Measurements on GeSb2Te4 (R-3m) find a formation enthalpy of -79.14 kJ/mol (layered tetradymite-like, 298 K, silver-saturated, extrapolated from 455-505 K, EMF of galvanic cells). hexagonal GeSb2Te4 in R-3m was studied in PET-MAD-S 1.6 (machine-learned potential) (remark: doubtful: it includes the strain energy of another functional's geometry), where its formation energy equals -0.11 eV atom⁻¹.
Within GGA-PBE, Sc5Ga2N7 in R-3m is found to have a harmonic average of the effective mass of holes over crystal directions of 0.604 m_e.
Within GGA-PBE, Ge2SiN4 in Imma ((001) plane strained biaxially by -3%) is found to have an atomic volume of 9.3 A^3/atom.
BiVS4 in P-6m2 (-2.4% uniaxial strain along [1-100]) was studied in PBE+D3(BJ), where its unit-cell edge length a equals 3.357 Å, its unit-cell parameter c equals 12.09 Å, its crystal density equals 5.386 g cm⁻³, its ⟨dNN⟩ equals 2.555 Å, its shortest S–neighbor distance in the first coordination shell equals 2.397 Å and its longest S bond length in the first coordination shell equals 2.717 Å.
Zr2HfO6 in P-3m1 was studied in GGA-PBEsol, where its theoretical minimum direct energy gap equals 3.640 eV.
Within revPBE, Ru2O3 (ruthenium(III) oxide) in C2/c is found to have a density of states at the Fermi level of 0.269 states/eV per atom.
Within PET-OMat-S (machine-learned potential), rhombohedral antimony in R-3m (+1.5% strain along [0001], no Poisson relaxation) is found to have a lowest ω_opt(Γ) (< 0 if imaginary) of 119.4 cm-1.
Within optB88-vdW, Mn3Co3Ni2N2 in Pmmm is found to have a magnetic moment per atom of 1.10 μB/atom.
CdCl2-type NiCl2 in R-3m was studied in r2SCAN+rVV10, where its magnetic moment per atom equals 0.67 μB/atom.
HfGeSi2O8 in I-4m2 (-1.6% biaxial strain in the (001) plane) was studied in GGA-PBE, where its out-of-plane strain ε⊥ for the (001) orientation equals 1.272 %.
When CsO (Immm) at ambient pressure is measured, the volume is 26.11 Å³/atom (diffraction). Within MACE-MPA-0 (machine-learned potential), CsO (cesium peroxide) in F-43m (1 GPa) is found to have an atomic volume of 33.9 A^3/atom.
Within GGA-PBE, Nb3TaN4 in Pmm2 ((001) plane strained biaxially by -2%) is found to have a unit-cell edge length a of 2.920 Å, a unit-cell parameter b of 5.469 Å, a unit-cell parameter c of 5.229 Å, a crystal density of 10.25 g cm⁻³, a ⟨dNN⟩ of 2.185 Å and a shortest Nb–neighbor distance in the first coordination shell of 2.183 Å.
A sheet of AuBr (+1% biaxial strain in its plane) was studied in PBE0@PBE, where its theoretical energy gap equals 3.87 eV.
Within revPBE, Ni2In-type InCu2 is found to have a theoretical energy gap of 0.00 eV.
Within MACE-MPA-0 (machine-learned potential), Pt2MoNb in Pmm2 is found to have a bulk elastic modulus of 252 GPa.
Within GGA-PBE, ZnPtTaHf in P4mm is found to have a near-Fermi-level density of states (DOS, window half-width ≈ 0.2 eV) of 0.918 states/eV per atom and a ⟨vF⟩ of 3.639 10⁵ m/s.
Within GGA-PBEsol, AlGa2NAs2 in Imm2 is found to have an atomic volume of 18.0 A^3/atom.
Within WC, AlInFe4B4 in Cmmm (remark: not the ground state) is found to have a near-Fermi-level density of states (DOS, window half-width ≈ 0.2 eV) of 0.455 states/eV per atom, a spin polarization near EF of -15.17 % and a maximum atom-resolved spin moment of 1.351 μB.
Within r²SCAN, YIn2AlN4 in I4/mmm is found to have an atomic volume of 12.2 A^3/atom.
YScAl2N4 in Pmm2 (-0.75% biaxial strain in the (100) plane) was studied in PET-OMAD-S (machine-learned potential), where its E_strained − E_unstrained equals 1.904 meV atom⁻¹ and its half-trace of the in-plane stress tensor (compression negative) equals -3.894 GPa.
Within DFT-LDA, AlB3N4 in P-4m2 (+3% biaxial strain in the (110) plane, other dimensions held) is found to have a harmonic average of the effective mass of holes over crystal directions of 0.777 m_e, an E_strained − E_unstrained of 28.65 meV atom⁻¹ and a half-trace of the in-plane stress tensor (compression negative) of 21.70 GPa.
Within GGA-PBEsol, Rb3BrI2 in P4/mmm is found to have a formation energy of -1.68 eV atom⁻¹.
Within GGA-PBEsol, NbTa2Ti3C6 in P3m1 ((0001) plane strained biaxially by +1.6%) is found to have an atomic volume of 10.7 A^3/atom.
Within RPBE, Ta2S5 in C2/m is found to have a bulk elastic modulus of 29 GPa.
Within PBE0@PBE, AlIn2As3 in I-4m2 is found to have a theoretical energy gap of 1.55 eV.
Sn4Si4C5Ge3 in P3m1 was studied in rev-vdW-DF2, where its unit-cell edge length a equals 3.447 Å, its unit-cell parameter c equals 26.91 Å, its crystal density equals 5.189 g cm⁻³, its ⟨dNN⟩ equals 2.104 Å, its shortest Sn–neighbor distance in the first coordination shell equals 2.143 Å and its longest Sn bond length in the first coordination shell equals 2.426 Å.
InCd3 in Pm-3m was studied in r²SCAN (remark: without LO-TO splitting), where its maximum zone-center phonon frequency (no LO-TO splitting) equals 117 cm-1.
Within GGA-PBEsol, PbSi11 in P3m1 is found to have a formation energy of 0.12 eV atom⁻¹.
fcc rhodium was studied in AM05, where its near-Fermi-level density of states (DOS, window half-width ≈ 0.2 eV) equals 1.291 states/eV per atom and its ⟨vF⟩ equals 6.174 10⁵ m/s.
In experiments on CrF3 (rhombohedral VF3 type, R-3c), the ordered moment is 3 μB (for Cr, neutron diffraction). CrF3 (chromium(III) fluoride) in R-3c ((0001)-layered antiferromagnetic order) was studied in rSCAN, where its maximum atom-resolved spin moment equals 2.802 μB.
Bi2MnTe4 in R-3m ((0001) plane strained biaxially by +3%) was studied in r²SCAN, where its magnetic moment per atom equals 0.71 μB/atom.
CdLiH2 in P4/mmm (5 GPa) was studied in r²SCAN, where its unit-cell edge length a equals 3.849 Å, its unit-cell parameter c equals 2.905 Å, its crystal density equals 4.682 g cm⁻³, its ⟨dNN⟩ equals 2.046 Å, its shortest Cd–neighbor distance in the first coordination shell equals 1.925 Å and its longest Cd bond length in the first coordination shell equals 1.925 Å.